compound, space group, case, lab value, theory, remark, result
HfO2, P42/nmc, "(100) surface, 7.1 Å film", HfO2 (phase not stated): electron affinity 2.5 eV, optB88-vdW, -, electron affinity (EA) 2.5 eV
WMo3S6Se2, Pmm2, "neutral S vacancy (next to 1 Mo and 2 W), 24-atom cell, from the pure elements", -, DFT-PBEsol, doubtful: it includes the strain energy of another functional's geometry, defect formation energy 3.6 eV
zinc-blende GaAs, F-43m, -, "shear modulus 46.6 GPa, Young's modulus 120 GPa (zincblende), C11 118.8 GPa (single crystal, 293 K, ultrasonic), C12 53.2 GPa, C44 59.4 GPa (at room temperature, on a single crystal), Poisson's ratio 0.24", PET-MAD-S 1.6 (machine-learned potential), -, arithmetic mean of the Voigt and Reuss shear moduli 40.58 GPa; Young's modulus (Voigt–Reuss–Hill average) 100.2 GPa; second-order elastic constant C11 100.3 GPa; second-order elastic constant C12 44.02 GPa; second-order elastic constant C44 51.88 GPa; Hill-averaged Poisson ratio 0.234
rhombohedral Sb₂Se₃, -, "free-standing 2D crystal, 3-layer", -, PET-MAD-S 1.6+D3(BJ) (machine-learned potential), -, cleavage energy E_cl 0.4 J/m2